crystal	space group	case	theory	remark	theoretical band gap [eV]	experiment
In2GaAlO6	P-6m2	-2.25% biaxial strain in the (0001) plane, other dimensions held	WC	-	2.16	-
2H-barium manganite	P63/mmc	-	rev-vdW-DF2+U	not the ground state	1.59	-
N2OSiTi	Cc	+1.2% biaxial strain in the (001) plane	HSE06+D3(BJ)	-	3.73	-
MoO9W2	Cmmm	+1% biaxial strain in the (010) plane	HSE06@PBE	-	1.81	-
rock-salt BaSe	Fm-3m	-	HSE06@PBE	-	2.74	band gap 3.6 eV
IrO6Pb2Sr	Fm-3m	at 12 GPa	r2SCAN+rVV10	-	0.00	-
Ge2S5Sc2	P-3m1	-	GW (G₀W₀@PBE)	-	1.26	-
ZrTa2Si6	C222	-1.6% biaxial strain in the (010) plane	PBE	-	0.00	-
ordered Hf0.5Zr0.5O2	Cmmm	+0.5% biaxial strain in the (001) plane	GW (G₀W₀@PBE)	-	5.10	-
AlN2Y	R-3m	on the lattice of InAlN2	PBE	-	0.36	-
β-zinc metaphosphate	-	+2% uniaxial strain along [100], other dimensions held	HSE06@PBE	-	6.82	-
ordered Mg0.75Zn0.25O	Cmmm	+1.5% uniaxial strain along [100], other dimensions held	HSE06@PBE	-	4.86	-
AlBN2	R3m	+2% biaxial strain in the (0001) plane, other dimensions held	WC	-	3.16	-
ZrTiO4	Cmmm	-2.4% biaxial strain in the (100) plane	GW (G₀W₀@PBEsol)	-	3.67	unstrained ZrTiO4 (alloy, Pbcn): band gap 3.65 eV (diffuse reflectance at room temperature)
O2Sc2Se	I4/mmm	at 3 GPa	HSEsol	-	1.94	-
CsBiO3	Pm-3m	-	LDA	-	0.00	-